formula; symmetry; case; lab value; theory; result
BaPb2S3; P-3m1; -; -; G0W0 from r2SCAN (with r2SCAN's spin-orbit coupling added); "computed lowest direct G₀W₀ quasiparticle gap including SOC 1.59 eV; computed offset of the smallest direct gap above the band gap in G0W0 with SOC 0.00 eV"
NaSr2ReO6; I4/m; -; -; r²SCAN; computed Kane parameter E_p for the transition across the lowest direct bandgap 0.00 eV
Ni3ZnGaGe; P-6m2; spin-restricted; -; r²SCAN; volume per atom 13.8 Å^3/atom
HfI2; P21/m; -; -; r2SCAN+rVV10; magnetization M 0.00 μ_B/atom
BaAu4Ge12; Im-3; -; -; a learned potential, quasi-harmonic to first order, on a structure that the potential relaxed and DFT didn't; linear thermal expansion coefficient α_c at 300 K calculated with a machine learning interatomic potential 10.8 10⁻⁶/K
InSnTeI; Pmn21; -; -; r2SCAN+rVV10; formation energy from the elements -0.39 eV atom⁻¹
wurtzite CdTe; -; -; CdTe (P63mc): band gap = 1.47 eV (film, UV-Vis absorption); GW (G0W0 from r2SCAN); computed bandgap energy 1.78 eV
La3H8; Immm; -; La3H8 (phase not stated): formation enthalpy = -160 kcal/mol (298 K); r2SCAN+rVV10; formation energy from the elements -0.73 eV atom⁻¹
BaPdPb3; I4mm; -; -; r²SCAN; "mass density 9.57 g cm⁻³; energy above the lowest-energy combination of other phases -40 meV per atom; E_coh 3.48 eV atom⁻¹; DOS(E_F) 0.36 per eV per atom"
NaGaSe2; I-42d; -; -; r²SCAN; volume per atom 26.4 Å^3/atom
rocksalt LaP; Fm-3m; -; -; r²SCAN; magnetization M 0.00 μ_B/atom
O1-LiTiS2; -; -; -; r²SCAN; "transparency bandwidth above the lowest plasmon energy 0.64 eV; width of the spectral range with hyperbolic behavior 0.70 eV; chroma in the L*a*b* color space 10; lightness L* 56; a* value -6; b* (yellowness/blueness) -8"